Computed values

Calculations on cubic ZnTe with HLE16 yield a computed smallest direct gap of 2.119 eV. Measurements on ZnTe (F-43m) find a band gap of 2.26 eV (298 K). With HSE06 hybrid DFT, we obtain for half-Heusler TiIrAs (F-43m) (under 2 GPa) a computed smallest direct gap of 1.741 eV. Calculations on PbHgS2 (P3m1) (lattice parameters set to CdHgS2 values) with HSE12 yield a computed smallest direct gap of 1.699 eV. Calculations on Pb2HgSn3Se6 (C2/m) with HSE06 hybrid DFT yield a computed smallest direct gap of 0.692 eV. With DD-PBE0, we obtain for SiO2 (I4_1/amd) a computed smallest direct gap of 10.60 eV. Experiment gives SiO2 (P42/mnm) an optical gap of 8.75 eV (single crystal, 290 K, optical absorption threshold). With PBE0, we obtain for shcherbinaite (V2O5) (-0.5% (001) biaxial strain) a computed smallest direct gap of 4.550 eV. As measured, unstrained V2O5 (Pmmn) has a smallest direct gap of 2.3 eV (powder, diffuse reflectance). With DD-r2SCANH, we obtain for RbN3 (P4/mmm) a computed smallest direct gap of 7.218 eV. With DFT-LDA, we obtain for Cu3AgCl4 (I-42m) a computed smallest direct gap of 0.247 eV. Calculations on Al7PSb6 (I-4m2) with HSE06 hybrid DFT yield a computed smallest direct gap of 1.455 eV and a hole mass (harmonic mean over directions) of 0.224 m_e. Calculations on Al5PAs4 (Imm2) with HISS+SOC yield a computed smallest direct gap of 2.355 eV and a hole mass (harmonic mean over directions) of 0.285 m_e. With DFT (PBEsol), we obtain for BaPbTi2O6 (Pmm2) a computed smallest direct gap of 2.159 eV. Calculations on LiBeAs (P6_3mc) with HSE06 hybrid DFT yield a computed smallest direct gap of 2.519 eV.